Simulation summary

GGA-PBE gives ScGe2GaTe5 (P3m1) (on the lattice of ScGe2SbTe5) a density of electronic states g(E) within roughly 0.2 eV on either side of the Fermi level of 0.369 states/eV per atom.
GGA-PBE predicts that TiSn3S7Te (R3m) (-1.5% biaxial strain in the (0001) plane) has a lattice constant a of 7.569 Å, a length of lattice vector c of 17.65 Å, a density of 4.302 g/cc, an avg. NN distance r_NN of 2.547 Å, a minimum first-shell distance around Te of 2.901 Å and a distance from Te to its farthest first-shell neighbor of 2.901 Å.
GGA-PBE gives ordered In0.5Al0.5Sb (R3m, No. 160) (+6.75% shear strain between [1-100] and [0001]) (remark: without LO-TO splitting) an ω_max(Γ) of 297 cm^-1.
PET-OMat-S (machine-learned potential) gives NiIn2O4 (I4/mmm, No. 139) an atomic volume of 11.9 Å³ per atom.
GGA-PBEsol predicts that ScSn2TaO6 (Pmm2, No. 25) has a density of 6.837 g/cc, an avg. NN distance r_NN of 2.025 Å, a lattice constant a of 3.985 Å, a lattice parameter b of 5.787 Å, a length of lattice vector c of 5.891 Å and an average distance from the Sn site to its first coordination shell of 2.427 Å.
PET-OMat-S (machine-learned potential) gives t-Te (remark: doubtful: it relaxed to a cell whose proportions differ from the given one's by over 8%) an atomic volume of 35.2 Å³ per atom. When Te (P3221) is measured, the volume is 33.77 Å³/atom (diffraction).
GGA-PBEsol predicts that SiC (Cm, No. 8) has an atomic volume of 11.1 Å³ per atom. When SiC (R3m) is measured, the volume is 10.33 Å³/atom (diffraction).
GGA-PBE predicts that Mg3CTe (Pm-3m, No. 221) (+1.6% biaxial strain in the (001) plane, other dimensions held) has an E_strain of 3.899 meV per atom and a mean in-plane stress σ_∥ (positive = tensile) of 2.398 GPa.
r²SCAN gives In2AlAs2Sb (Imm2, No. 44) a directional harmonic mean hole mass ⟨1/m_h*⟩⁻¹ of 0.096 m0.
HSE06@PBE predicts that BiSeBr (Pnma, No. 62) (+1.6% uniaxial strain along [100], other dimensions held) has a theoretical bandgap energy of 2.13 eV. Experimentally, unstrained BiSeBr (Pnma) has an optical gap of 1.54 eV (light polarised E perpendicular to c).
r²SCAN gives GaTe (Pm-3m, No. 221) a theoretical bandgap energy of 0.00 eV. Experiment gives GaTe (C2/m) a band gap of 1.66 eV (298 K).
GGA-PBE gives an ultrathin sheet of HfSTe (+0.75% biaxial strain in its plane) a lowest q = 0 optical phonon frequency ν_opt (minus sign if imaginary) of 76.32 cm^-1.
GGA-PBE predicts that LaLuCO (R3m, No. 160) has a heat of formation of -1.53 eV/atom.
GGA-PBEsol predicts that NiAu4 (Im-3m) has an atomic volume of 18.4 Å³ per atom.
PET-OMat-S+D3(BJ) (machine-learned potential) predicts that 1T-HfS2 (P-3m1) (+1% biaxial strain in the (0001) plane) has an atomic volume of 21.8 Å³ per atom.
PET-OMat-S (machine-learned potential) gives W4Ta (R-3m, No. 166) a heat of formation of -0.08 eV/atom.
GGA-PBE predicts that NbWSi4 (P21/m, No. 11) (+1.2% biaxial strain in the (001) plane) has a density of electronic states g(E) within roughly 0.4 eV on either side of the Fermi level of 0.260 states/eV per atom.
GGA-PBE predicts that FePtPd6 (P4/mmm, No. 123) has a density of electronic states g(E) within roughly 0.2 eV on either side of the Fermi level of 1.115 states/eV per atom, a spin polarisation near the Fermi level of -23.39 % and a largest local magnetic moment (spin contribution) of 3.320 Bohr magnetons.
GGA-PBEsol predicts that ordered Mg0.5Zn0.5O (Pm, No. 6) (+2% biaxial strain in the (010) plane, other dimensions held) has an average electron effective mass of 0.25 m0.
MACE-MPA-0 (machine-learned potential) gives MoNi3Ge2Si2 (Pm, No. 6) a heat of formation of -0.31 eV/atom.
GW (G0W0 from PBE) predicts that Ga3P2As (I-4m2, No. 119) has a theoretical minimum vertical band gap of 2.136 eV.
PBEsol+D3 gives cubic perovskite CsPbBr3 an atomic volume of 39.2 Å³ per atom. When it is measured, the volume is 40.45 Å³/atom (diffraction).
GGA-PBE predicts that an ultrathin sheet of GeSb2Se4 (+1% uniaxial strain in its plane, at right angles to a shortest lattice vector) (remark: doubtful) has an EA of 4.81 eV.
GGA-PBE predicts that TiFe3 (P4/mmm) (remark: doubtful) has a density of 7.293 g/cc, an avg. NN distance r_NN of 2.518 Å, a lattice constant a of 4.029 Å, a length of lattice vector c of 3.021 Å and a ⟨d_NN⟩ (Ti site, 8-fold coordination) of 2.518 Å.